First-principles data

## YInN$_{2}$ (space group P$\bar{3}$m1), at 2 GPa
GGA-PBEsol results
atomic volume: 13.3 Å³ per atom

## dibismuth tritelluride, sheet
GGA-PBEsol results
valence band maximum below the vacuum level: 5.40 eV

## ordered Ta$_{0.5}$Nb$_{0.5}$N (space group Imm2), (100)-plane biaxial strain: -1%
PET-OMAD-S (machine-learned potential) results
energy relative to the unstrained structure: 4.272 meV/atom
average in-plane stress (tensile positive): -6.660 GPa

## Zn2SSe (space group P63mc)
PET-OMat-S (machine-learned potential) results
energy relative to the P3m1 ordering with 38% unlike pairs: 0.246 meV/atom

## LiNbO3 (space group Amm2)
PBE0 results
calculated band gap: 4.58 eV
lab value: LiNbO3 (R3c): optical gap 3.78 eV

## WCrP2I2 (space group P-6m2)
rev-vdW-DF2 results
E$_{form}$: 0.22 eV/atom

## MgSnSiO$_{5}$ (space group Amm2)
r²SCAN+SOC results
atomic volume: 11.1 Å³ per atom

## VSn$_{2}$ (space group P6$_{2}$22)
revTPSS results
net magnetization: 0.28 μ_B/atom

## A15 Nb3Ge (space group Pm-3n)
r²SCAN+rVV10 results
near-Fermi-level density of states (DOS, window half-width ≈ 0.2 eV): 1.300 states/eV per atom

## TiNbGe2Si2 (space group C2)
SevenNet-l3i5 (machine-learned potential) results
E$_{form}$: -0.48 eV/atom

## FePd$_{3}$ (space group Pm$\bar{3}$m), keeping the FeCo$_{3}$ lattice
GGA-PBE results
remark: without LO-TO splitting
maximum zone-center phonon frequency (no LO-TO splitting): 374 cm-1

## Zr$_{2}$GeSiO$_{8}$ (space group I$\bar{4}$)
GGA-PBEsol results
effective mass of electrons: 1.59 m_e

## MoSTe (space group R3m), (0001)-plane biaxial strain: +3.6%
GLLB-SC results
calculated min. direct gap: 1.215 eV

## MnZrO$_{3}$ (space group R$\bar{3}$), ε_[1$\bar{1}$00] = -1.6%, uniaxial
GGA-PBE results
highest spin moment of any atom: 4.392 μ_B

## TiRuO$_{4}$ (space group Pmn2$_{1}$), ε = -2.25% along [001], all other strain components zero
GGA-PBE results
remark: doubtful
near-Fermi-level density of states (DOS, window half-width ≈ 0.4 eV): 0.417 states/eV per atom

## CoNi$_{2}$Si$_{6}$ (space group P$\bar{3}$m1)
SCAN results
near-Fermi-level density of states (DOS, window half-width ≈ 0.2 eV): 0.167 states/eV per atom

## cupric selenide (space group Fm$\bar{3}$m)
MACE-MPA-0 (machine-learned potential) results
atomic volume: 17.1 Å³ per atom
lab value: CuSe (P63/mmc): volume 19.31 Å³/atom (diffraction)

## Fe$_{2}$Co$_{3}$Ag$_{3}$ (space group P4mm)
GGA-PBEsol results
near-Fermi-level density of states (DOS, window half-width ≈ 0.2 eV): 0.789 states/eV per atom
highest spin moment of any atom: 2.947 μ_B

## Nb$_{2}$CAs MAX phase, (0001)-plane biaxial strain: +1.2%
WC results
near-Fermi-level density of states (DOS, window half-width ≈ 0.2 eV): 0.332 states/eV per atom

## AlGa3N4 (space group P3m1), -2.25% uniaxial strain along [11-20]
r²SCAN results
effective mass of electrons: 0.22 m_e

## trigonal tellurium
LAK results
remark: doubtful: it relaxed to a cell whose proportions differ from the given one's by over 8%
wavenumber of the lowest-lying optical phonon at the Brillouin zone centre (negative if imaginary): 69.12 cm-1

## manganese disilicide (space group I4/mmm)
SevenNet-l3i5 (machine-learned potential) results
remark: doubtful: it relaxed to a cell whose proportions differ from the given one's by over 8%
atomic volume: 11.9 Å³ per atom

## h-magnesium monoxide, initial structure: P63/mmc
SevenNet-l3i5 (machine-learned potential) results
atomic volume: 11.4 Å³ per atom
lab value: MgO (Fm-3m): volume 9.34 Å³/atom (300 K, diffraction)

## SrGa$_{2}$ZrO$_{6}$ (space group R32)
GGA-PBEsol results
length of lattice vector a: 5.427 Å
lattice parameter c: 13.03 Å
volumetric mass density: 6.210 g/cc
average nearest-neighbour interatomic distance: 2.012 Å

## zinc-blende InP (space group F-43m), -1.5% biaxial strain in the (001) plane
GGA-PBE results
calculated min. direct gap: 0.460 eV
lab value: unstrained InP (sphalerite, F-43m): band gap 1.35 eV (at Γ)

## Al$_{3}$Mo$_{2}$ (space group Fmmm)
SevenNet-l3i5 (machine-learned potential) results
wavenumber of the lowest-lying optical phonon at the Brillouin zone centre (negative if imaginary): -104.6 cm-1

## YSc2GaN4 (space group I4/mmm)
r²SCAN+SOC results
hole effective mass (harmonic mean over directions): 0.472 m_e

## DyNiO$_{3}$ (space group Pnma)
PBE+U results
length of lattice vector a: 5.606 Å
lattice constant b: 7.486 Å
lattice parameter c: 5.215 Å

## Al$_{5}$P$_{4}$Bi (space group I$\bar{4}$)
revPBE+D3 results
remark: doubtful
effective mass of electrons: 0.33 m_e

## BeZn$_{3}$O$_{4}$ (space group I$\bar{4}$2m)
TPSS results
remark: doubtful: it includes the strain energy of another functional's geometry
E$_{form}$: -1.74 eV/atom

## CuBiO$_{2}$ (space group P3m1)
PBE+D3 results
effective mass of electrons: 0.54 m_e

## elemental iron (space group Fm$\bar{3}$m)
DFT-LDA results
remark: doubtful
bulk modulus B: 349 GPa
lab value: Fe (Im-3m): bulk modulus 168.3 GPa (300 K)